DFT results

- CuAl5 (R-3c, #167), in the MoAl5 lattice: PBEsol DOS within ~0.4 eV of EF 0.413 states/eV per atom
- TiMoN2 (P63/mmc), +2% biaxial strain in the (0001) plane: PBE+rVV10L DOS within ~0.2 eV of EF 0.460 states/eV per atom
- Nb3WO8 (Cmmm, #65): r²SCAN+rVV10 (remark: doubtful: it includes the strain energy of another functional's geometry) formation energy -2.64 eV/atom
- Al3PAs2 (I-4m2, #119): PBE B0 72 GPa
- SbGaN2 (P3m1, #156): PBE crystal density 5.360 g/cm^3, mean NN distance 2.033 Å, cell length a 3.264 Å, average of the 4 shortest interatomic distances from the Sb site 2.441 Å
- GaAlSe3 (C2/m): MACE-MPA-0+D3(BJ) (machine-learned potential) formation energy -0.68 eV/atom
- MgGeN2 (P3m1, #156): B3LYP calculated Eg^dir 1.756 eV; vs expt.: MgGeN2 (Pna21): band gap 4.28 eV (film, optical transmittance)
- rhombohedral LaGaO3 (R-3c, #167), initial structure: R3c: vdW-DF-cx E − E(R-3c) 0.00 meV atom⁻¹
- Mn2SnTiO6 (R3, #146): LDA me* 0.43 m0
- β-Ge3N4: LDA V/N 12.1 Å^3/atom
- Co2OS (R-3m), no spin: PBEsol E − E(FM start) 31.31 meV per Co atom
- Mn3SnC (Pm-3m, #221): PBE V/N 11.8 Å^3/atom
- rutile-type FeF2: CHGNet 0.3.0 (machine-learned potential) B0 67 GPa; vs expt.: bulk modulus 99.6 GPa (rutile, isothermal, converted from adiabatic, ultrasonic)
- rutile HfO2 (P4_2/mnm, #136): WC (remark: doubtful: it includes the strain energy of another functional's geometry) formation energy -3.59 eV/atom; vs expt.: HfO2 (monoclinic, P21/c): formation enthalpy -1144.7 kJ/mol (298 K)
- Bi4PO4Br (C2/m, #12): PBEsol formation energy -0.95 eV/atom
- TiTaO4 (Pnc2, #30): PBE (remark: doubtful: it includes the strain energy of another functional's geometry) formation energy -2.98 eV/atom